DFT results

[DFT (PBEsol)] intermetallic TiTa (P3m1, no. 156), P = 1.5 GPa: a-axis lattice constant = 2.880 Å, lattice parameter c = 14.42 Å, ρ = 11.01 g/cm3, mean nearest-neighbour (NN) spacing = 2.862 Å, shortest Ta–X distance (X in the first shell) = 2.880 Å, distance from tantalum to the furthest atom in its first coordination sphere = 3.015 Å
[DFT (PBE)] NbO6Pb2Sb (Amm2, no. 38), (010) in-plane biaxial strain of -1%: a-axis lattice constant = 7.919 Å, b-axis length = 6.263 Å, lattice parameter c = 7.674 Å, ρ = 6.326 g/cm3, mean nearest-neighbour (NN) spacing = 2.006 Å, shortest O–X distance (X in the first shell) = 1.830 Å
[DFT (PBEsol)] zirconium niobium nitride ZrNb2N3 (P-3m1, no. 164), P = 2 GPa: a-axis lattice constant = 3.131 Å, lattice parameter c = 7.645 Å, ρ = 8.165 g/cm3, mean nearest-neighbour (NN) spacing = 2.203 Å, shortest Nb–X distance (X in the first shell) = 2.194 Å, distance from niobium to the furthest atom in its first coordination sphere = 2.195 Å
[DFT (PBE)] thulium cobalt germanide Tm3CoGe3 (Cmcm, no. 63): a-axis lattice constant = 4.009 Å, b-axis length = 10.38 Å, lattice parameter c = 13.41 Å
[DFT (r2SCAN)] gallium aluminum nitride Ga2AlN3 (Immm, no. 71), +1% [001] uniaxial strain: a-axis lattice constant = 2.949 Å, b-axis length = 4.142 Å, lattice parameter c = 8.929 Å, ρ = 6.347 g/cm3, mean nearest-neighbour (NN) spacing = 2.064 Å, shortest N–X distance (X in the first shell) = 2.056 Å
[DFT (PBEsol)] magnesium tin cadmium oxide Mg2SnCdO4 (P4/mmm, no. 123): a-axis lattice constant = 3.283 Å, lattice parameter c = 9.273 Å, ρ = 5.713 g/cm3, mean nearest-neighbour (NN) spacing = 2.237 Å
[DFT (r2SCAN)] Mg2CdZn5O8 (Cm), +1% biaxial strain in the (001) plane: a-axis lattice constant = 22.05 Å, b-axis length = 3.319 Å, lattice parameter c = 5.655 Å, ρ = 5.126 g/cm3, mean nearest-neighbour (NN) spacing = 1.987 Å, shortest O–X distance (X in the first shell) = 1.940 Å
[DFT (PBEsol)] LiO8Sb3 (P21/c, no. 14), P = 9 GPa: a-axis lattice constant = 5.557 Å, b-axis length = 4.611 Å, lattice parameter c = 10.20 Å, ρ = 6.399 g/cm3, mean nearest-neighbour (NN) spacing = 1.960 Å, shortest Li–X distance (X in the first shell) = 1.955 Å; vs observed: LiO8Sb3 (P21/c): a = 5.602 Å (powder, X-ray diffraction, on the paper's own axes)
[DFT (PBEsol)] NaTlZn2F6 (Pmm2), at 2.5 GPa: a-axis lattice constant = 4.018 Å, b-axis length = 8.031 Å, lattice parameter c = 4.029 Å, ρ = 6.030 g/cm3, mean nearest-neighbour (NN) spacing = 2.130 Å, shortest Tl–X distance (X in the first shell) = 2.835 Å
[DFT-LDA] L10 CuNi (P4/mmm, no. 123), -0.5% [110] uniaxial strain: a-axis lattice constant = 2.436 Å, lattice parameter c = 3.514 Å, ρ = 9.733 g/cm3, mean nearest-neighbour (NN) spacing = 2.436 Å, shortest Ni–X distance (X in the first shell) = 2.436 Å, distance from nickel to the furthest atom in its first coordination sphere = 2.465 Å
[DFT (r2SCAN)] niobium molybdenum oxide NbMoO4 (C2/m, no. 12), (010) in-plane biaxial strain of -1.2%: a-axis lattice constant = 9.209 Å, b-axis length = 4.010 Å, lattice parameter c = 7.913 Å, ρ = 6.264 g/cm3, mean nearest-neighbour (NN) spacing = 1.964 Å, shortest Nb–X distance (X in the first shell) = 1.916 Å
[PBE+D3(BJ)] S2Se2VW (P3m1, no. 156): a-axis lattice constant = 3.216 Å, lattice parameter c = 24.34 Å, ρ = 6.956 g/cm3, mean nearest-neighbour (NN) spacing = 2.430 Å
[DFT (PBE)] GaAlO3 (Cm), -0.8% biaxial strain in the (001) plane: a-axis lattice constant = 12.09 Å, b-axis length = 2.987 Å, lattice parameter c = 5.817 Å, ρ = 4.712 g/cm3, mean nearest-neighbour (NN) spacing = 1.838 Å, shortest Ga–X distance (X in the first shell) = 1.836 Å
[DFT (PBEsol)] Ba8Sb4OH2 (I4/mmm): a-axis lattice constant = 5.176 Å, lattice parameter c = 37.49 Å, ρ = 5.303 g/cm3, mean nearest-neighbour (NN) spacing = 2.915 Å, shortest Sb–X distance (X in the first shell) = 3.401 Å, distance from antimony to the furthest atom in its first coordination sphere = 4.100 Å; vs observed: a = 5.153, c = 37.917 Å (X-ray diffraction)
[DFT (r2SCAN)] tungsten molybdenum carbide WMoC (Pna21, no. 33): a-axis lattice constant = 5.215 Å, b-axis length = 6.081 Å, lattice parameter c = 4.720 Å, ρ = 12.95 g/cm3, mean nearest-neighbour (NN) spacing = 2.099 Å
[rev-vdW-DF2] BN (boron nitride) (Fmm2, no. 42), +2.4% [100] uniaxial strain: a-axis lattice constant = 2.573 Å, b-axis length = 6.533 Å, lattice parameter c = 4.322 Å, ρ = 2.269 g/cm3, mean nearest-neighbour (NN) spacing = 1.449 Å, shortest N–X distance (X in the first shell) = 1.449 Å; vs observed: unstrained BN (cubic (β), F-43m): density = 3480 kg/m³